Computed values

* Cd3SiO5 (P4/nmm), +0.5% biaxial strain in the (001) plane: DFT (PBEsol) lattice constant a 6.851 Å, lattice constant c 4.988 Å, density 6.318 g/cm³, mean distance to the nearest neighbour 1.902 Å, shortest distance from Cd to its first shell of neighbours 2.142 Å, longest distance from Cd to its first shell of neighbours 2.477 Å; vs measured: unstrained Cd3SiO5 (P4/nmm): a = 6.835, c = 4.954 Å (X-ray diffraction)
* La2LuAlO6 (C2/m), -1.6% uniaxial strain along [001]: r2SCAN meta-GGA lattice constant a 9.702 Å, lattice constant b 5.647 Å, lattice constant c 5.583 Å, density 7.532 g/cm³, mean distance to the nearest neighbour 2.029 Å, shortest distance from O to its first shell of neighbours 1.898 Å
* tetragonal Ba3Mg2Bi3 (#115), under 6 GPa: DFT (PBE) lattice constant a 4.797 Å, lattice constant c 11.11 Å, density 7.063 g/cm³, mean distance to the nearest neighbour 3.366 Å, shortest distance from Ba to its first shell of neighbours 3.301 Å, longest distance from Ba to its first shell of neighbours 3.508 Å
* orthorhombic Sc3HfV6Si6 (#38): DFT (PBE) lattice constant a 5.031 Å, lattice constant b 13.17 Å, lattice constant c 7.366 Å
* tetragonal Pb5S4Se (#139), under 6 GPa: DFT-LDA lattice constant a 4.055 Å, lattice constant c 28.67 Å, density 8.756 g/cm³, mean distance to the nearest neighbour 2.846 Å, shortest distance from Pb to its first shell of neighbours 2.831 Å, longest distance from Pb to its first shell of neighbours 2.933 Å
* ZrCl3 (P63/mcm), +1.6% biaxial strain in the (0001) plane: r2SCAN+D3(BJ) lattice constant a 6.445 Å, lattice constant c 5.997 Å, density 3.042 g/cm³, mean distance to the nearest neighbour 2.545 Å, shortest distance from Zr to its first shell of neighbours 2.545 Å, longest distance from Zr to its first shell of neighbours 2.545 Å; vs measured: unstrained ZrCl3 (P63/mcm): a = 6.383, c = 6.139 Å; unstrained ZrCl3 (phase not stated): density = 3.05 g/cm³
* rhombohedral PbSi5N8 (#166), +1.5% (0001) biaxial strain: DFT (PBEsol) lattice constant a 5.736 Å, lattice constant c 14.19 Å, density 5.663 g/cm³, mean distance to the nearest neighbour 1.871 Å, shortest distance from Pb to its first shell of neighbours 2.148 Å, longest distance from Pb to its first shell of neighbours 2.148 Å
* WMoO6, two-dimensional crystal: DFT (PBE) lattice constant a 3.715 Å, lattice constant b 3.849 Å, mean distance to the nearest neighbour 1.784 Å, height between the outermost atoms 6.456 Å, shortest distance from O to its first shell of neighbours 1.678 Å, longest distance from O to its first shell of neighbours 2.042 Å
* orthorhombic Fe2PtNi (#47), +3% (001) biaxial strain: DFT (PBEsol) lattice constant a 2.694 Å, lattice constant b 3.721 Å, lattice constant c 5.067 Å, density 11.95 g/cm³, mean distance to the nearest neighbour 2.471 Å, shortest distance from Pt to its first shell of neighbours 2.534 Å
* Rb (I41/amd): DFT (PBE) lattice constant a 4.732 Å, lattice constant c 17.09 Å, density 1.483 g/cm³, mean distance to the nearest neighbour 4.732 Å, shortest distance from Rb to another atom 4.732 Å; vs measured: Rb (bcc, Im-3m): density = 1532 kg/m³ (293 K)
* monoclinic Pt4GeSi3 (#6), uniaxial strain ε = -1% along [100]: DFT (PBEsol) lattice constant a 5.573 Å, lattice constant b 3.644 Å, lattice constant c 5.974 Å, density 12.83 g/cm³, mean distance to the nearest neighbour 2.426 Å, shortest distance from Ge to its first shell of neighbours 2.498 Å
* cubic barium titanium oxide (#221): r2SCAN meta-GGA lattice constant a 3.998 Å, density 6.062 g/cm³, mean distance to the nearest neighbour 2.164 Å; vs measured: a = 3.98 Å (E2_1 (perovskite type), listed as cubic, diffraction), density = 6.02 g/cm³ (cubic)
* monoclinic InAlGa2S6 (#8), uniaxial strain ε = -0.75% along [010]: DFT (PBEsol) lattice constant a 15.75 Å, lattice constant b 3.650 Å, lattice constant c 7.064 Å, density 3.956 g/cm³, mean distance to the nearest neighbour 2.315 Å, shortest distance from Al to its first shell of neighbours 2.369 Å
* δ′-LiAl3, uniaxial strain ε = -0.75% along [111]: DFT (PBEsol) lattice constant a 4.004 Å, density 2.273 g/cm³, mean distance to the nearest neighbour 2.823 Å, shortest distance from Li to its first shell of neighbours 2.823 Å, longest distance from Li to its first shell of neighbours 2.840 Å, mean transverse strain 0.185 %; vs measured: unstrained LiAl3 (δ' (L1_2), Pm-3m): a = 4.01 Å (precipitate in Al-Li alloys)
* Hg2STe (P3m1), +1% uniaxial strain along [0001]: DFT (PBEsol) lattice constant a 4.367 Å, lattice constant c 7.276 Å, density 7.752 g/cm³, mean distance to the nearest neighbour 2.622 Å, shortest distance from Te to its first shell of neighbours 2.774 Å, longest distance from Te to its first shell of neighbours 2.820 Å
* SiO2 (P6222), -1.2% uniaxial strain along [1-100]: DFT (PBEsol) lattice constant a 5.042 Å, lattice constant c 5.601 Å, density 2.410 g/cm³, mean distance to the nearest neighbour 1.615 Å, shortest distance from O to its first shell of neighbours 1.615 Å, longest distance from O to its first shell of neighbours 1.617 Å; vs measured: unstrained SiO2 (β-quartz, P6222): a = 5.01, c = 5.47 Å, density = 2.533 g/cm³
* hexagonal Ta5P6 (#193), uniaxial strain ε = +3% along [11-20]: DFT (PBE) lattice constant a 6.065 Å, lattice constant c 11.65 Å, density 9.587 g/cm³, mean distance to the nearest neighbour 2.513 Å, shortest distance from Ta to its first shell of neighbours 2.508 Å, longest distance from Ta to its first shell of neighbours 2.608 Å
* Nb2S3Se (P3m1), at 1.5 GPa: r2SCAN+D3(BJ) lattice constant a 3.346 Å, lattice constant c 12.09 Å, density 5.115 g/cm³, mean distance to the nearest neighbour 2.483 Å
* orthorhombic Ta2NbSi6 (#21): DFT (PBE) lattice constant a 4.810 Å, lattice constant b 8.335 Å, lattice constant c 6.606 Å, density 7.816 g/cm³, mean distance to the nearest neighbour 2.585 Å, shortest distance from Si to its first shell of neighbours 2.569 Å
* B2PN, two-dimensional crystal, uniaxial ε = +0.8% along the shortest lattice translation: DFT (PBE) lattice constant a 2.856 Å, lattice constant b 5.044 Å, mean distance to the nearest neighbour 1.567 Å, height between the outermost atoms 0.000 Å, shortest distance from N to its first shell of neighbours 1.457 Å, longest distance from N to its first shell of neighbours 1.566 Å
* orthorhombic Nb2Ti2CN3 (#65): DFT (PBEsol) lattice constant a 6.104 Å, lattice constant b 8.659 Å, lattice constant c 3.057 Å, density 6.897 g/cm³, mean distance to the nearest neighbour 2.137 Å, shortest distance from N to its first shell of neighbours 2.161 Å
* orthorhombic Sr3SnZr2O9 (#65), under 12 GPa: r2SCAN meta-GGA lattice constant a 5.702 Å, lattice constant b 17.11 Å, lattice constant c 4.048 Å, density 5.955 g/cm³, mean distance to the nearest neighbour 2.172 Å, mean distance from the Sr site to its 12 nearest neighbours 2.855 Å
* CaMgF4 (P4/mmm): DFT (PBEsol) lattice constant a 3.656 Å, lattice constant c 5.245 Å, density 3.326 g/cm³, mean distance to the nearest neighbour 2.217 Å
* 1T-titanium diselenide, under 2 GPa: PBE+D3(BJ) lattice constant a 3.446 Å, lattice constant c 5.742 Å, density 5.788 g/cm³, mean distance to the nearest neighbour 2.528 Å, shortest distance from Ti to its first shell of neighbours 2.528 Å, longest distance from Ti to its first shell of neighbours 2.528 Å; vs measured: TiSe2 (1T, P-3m1) at ambient pressure: a = 3.54, c = 6.01 Å; TiSe2 (hexagonal, P-3m1) at ambient pressure: density = 5.26 g/cm³